compound	space group	system	functional	remark	result	experimental value
C2TiV	P4/mmm	-	DFT-PBE	-	atomic volume 10 Å³ per atom	-
ZrSn3S8	R-3m	+1.6% uniaxial strain along [0001], other dimensions held	DFT-PBE	-	electron band mass 0.49 m_e	-
selenium (Se)	P3_121	+1% uniaxial strain along [0001]	optB88-vdW	-	computed band-gap energy 0.4 eV	unstrained Se (grey (trigonal), P3121): band gap 1.8 eV
BiMnSn	Fmmm	-0.75% biaxial strain in the (010) plane	DFT (LDA)	-	atomic volume 21 Å³ per atom	-
β-tridymite silica	-	+1.6% uniaxial strain along [0001], other dimensions held	PET-OMAD-S (machine-learned potential)	without LO-TO splitting	maximum zone-center phonon frequency (no LO-TO splitting) 1202 1/cm	unstrained SiO2 (rutile (stishovite), P42/mnm): highest zone-centre phonon 967 cm⁻¹ (Raman scattering)
AlBi3O6	R3	-	DFT (LDA)	-	electron band mass 1.22 m_e	-
simple cubic germanium	Pm-3m	-	SCAN	-	C44 15.06 GPa	-
MgO2Zn	Cm	-	SevenNet-0 (machine-learned potential)	-	atomic volume 12 Å³ per atom	-
WSSe	R3m	at 2 GPa	GW (G0W0@PBE)	-	computed band-gap energy 1.0 eV	WSSe (R3m): optical gap 1.77 eV (film, 1 layer, 295 K, micro-photoluminescence peak)
GeSi9	R3m	-1.5% biaxial strain in the (0001) plane	Tersoff (force field)	-	total energy per atom referenced to zero strain 6.136 meV atom⁻¹; average of the two in-plane principal stresses (tension taken as positive) -3.285 GPa	-
Ni4O8SiTi	F-43m	+1.6% uniaxial strain along [001], other dimensions held	DFT-PBEsol	-	average nearest-neighbor distance 1.829 Å; distance from oxygen to the closest atom in its first coordination shell 1.679 Å; maximum first-shell O–neighbour separation r_max 2.021 Å	-
half-Heusler yttrium platinum bismuthide	-	+1.6% uniaxial strain along [001]	DFT-r2SCAN	-	atomic volume 25 Å³ per atom	-
NbO6Pb2Zr	P4mm	+2.4% biaxial strain in the (001) plane	DFT-PBEsol	-	electronic density of states near the Fermi level (within about 0.2 eV) 0.408 states/eV per atom; total energy per atom referenced to zero strain 9.909 meV atom⁻¹; average of the two in-plane principal stresses (tension taken as positive) 4.735 GPa	-
GeMnPt	P4_2/mmc	-	MACE-MPA-0 (machine-learned potential)	-	lowest optical-branch frequency at the BZ center (negative for an imaginary mode) 75.31 1/cm	-
TaNbO5	Pmn21	+3% biaxial strain in the (001) plane, other dimensions held	HSE06@PBE	-	computed smallest direct gap 4.875 eV	-
BiCaTl	F-43m	-	DFT-PBEsol	-	ΔEf -0.3 eV/atom	-
tantalum pentoxide (Ta2O5)	Pmmn	-2.4% biaxial strain in the (001) plane	SevenNet-0 (machine-learned potential)	-	total energy per atom referenced to zero strain 21.95 meV atom⁻¹; average of the two in-plane principal stresses (tension taken as positive) -10.18 GPa	-
O6PbSrTi2	P4/mmm	-	DFT-HSE06	-	computed band-gap energy 3.3 eV	Pb0.5Sr0.5TiO3 (alloy): optical gap 3.55 eV (film)
AsIn2P	P-4m2	-	DFT-PBE	without LO-TO splitting	maximum zone-center phonon frequency (no LO-TO splitting) 277 1/cm	-
CaFeMnP2	I-4m2	-	SevenNet-0 (machine-learned potential)	-	atomic volume 15 Å³ per atom	-
Bi2S3Sb2Se3	R3m	+1.5% uniaxial strain along [1-100]	HSE03	-	computed band-gap energy 0.6 eV	-
V2SbTe2	P63/mmc	-	DFT (LDA)	-	electronic density of states near the Fermi level (within about 0.2 eV) 0.908 states/eV per atom; spin polarization ratio near the Fermi energy 21.96 %; largest on-site spin moment 1.103 μ_B	-
InBN2	P-6m2	-	PET-MAD-S 1.6 (machine-learned potential)	doubtful: it includes the strain energy of another functional's geometry	ΔEf 1.1 eV/atom	-
Sn2CGe	P-4m2	-	optB88-vdW	-	atomic volume 23 Å³ per atom	-
PrBi2O4I	P4/mmm	-0.5% uniaxial strain along [100]	DFT-PBEsol	-	electronic density of states near the Fermi level (within about 0.2 eV) 1.047 states/eV per atom; spin polarization ratio near the Fermi energy 97.02 %; largest on-site spin moment 1.795 μ_B; total energy per atom referenced to zero strain 0.146 meV atom⁻¹; uniaxial stress (+ tensile, − compressive) -0.557 GPa	-
CoIrSi8V2	R3m	-	PET-OMat-S (machine-learned potential)	-	ΔEf -0.3 eV/atom	-
HfO4Sn	P4/mmm	-	GW (G0W0@PBE)	-	computed smallest direct gap 2.055 eV	-
CdSeTeZn	P3m1	-	PET-MAD-S 1.6 (machine-learned potential)	-	G_Hill 18.17 GPa; isotropic Young's modulus in the Voigt–Reuss–Hill (VRH) scheme 48.28 GPa; C11 73.97 GPa; C12 34.82 GPa; C13 28.53 GPa; C33 90.46 GPa	-
Ge2STe	Cm	-2.4% uniaxial strain along [100]	rev-vdW-DF2	-	atomic volume 25 Å³ per atom	-
Cd3Li	Fm-3m	at 3 GPa	DFT (LDA)	-	computed band-gap energy 0.0 eV	-
S4WZr	P-6m2	-	optB86b-vdW	doubtful	electronic density of states near the Fermi level (within about 0.2 eV) 0.192 states/eV per atom	-
cubic double perovskite Ba2CaO6Os	-	-	HSEsol	-	total magnetic moment per atom 0.2 μB/atom	-